| Compound | Space group | System | Theory | Average volume per atom [Å3/atom] | experiment |
|---|---|---|---|---|---|
| cubic Li₃P | Fm3̄m | - | rSCAN | 13.1 | Li3P (P63/mmc): volume = 14.63 Å³/atom (167 K, diffraction) |
| rutile IrO₂ | - | -1.5% isotropic strain within the (100) plane | DFT (r2SCAN) | 10.5 | unstrained IrO2 (P42/mnm): volume = 10.68 Å³/atom (diffraction) |
| hexagonal PdCu₂Sn | P6̄m2 | - | DFT (r2SCAN) | 16.7 | - |
| ScInN2 | P-4m2 | +1% biaxial strain in the (001) plane | PET-OMAD-S (machine-learned potential) | 14.9 | - |
| hcp Hf | P63/mmc | - | PET-OMAD-S (machine-learned potential) | 21.7 | volume = 22.38 Å³/atom (diffraction) |
| rock-salt KBr | Fm3̄m | - | DFT-PBEsol | 35.2 | volume = 35.69 Å³/atom (diffraction) |
| Mo2RhAl5 | P4/mmm | - | DFT-PBE | 15.2 | - |
| trigonal Hg₂ZnTe₃ | P3m1 | - | DFT (r2SCAN) | 33.2 | - |
| trigonal ordered PbS₀.₅Se₀.₅ | P3m1 | - | DFT-PBEsol | 27.4 | - |
| cubic ZnS | - | +1.6% isotropic strain within the (001) plane | SevenNet-l3i5 (machine-learned potential) | 20.5 | unstrained ZnS (F-43m): volume = 19.78 Å³/atom (diffraction) |
| zircon-type YVO₄ | - | - | DFT-PBE | 13.6 | volume = 13.28 Å³/atom (diffraction) |
| CuAu-ordered Ga₀.₅Al₀.₅N | - | - | r2SCAN+rVV10 | 10.9 | - |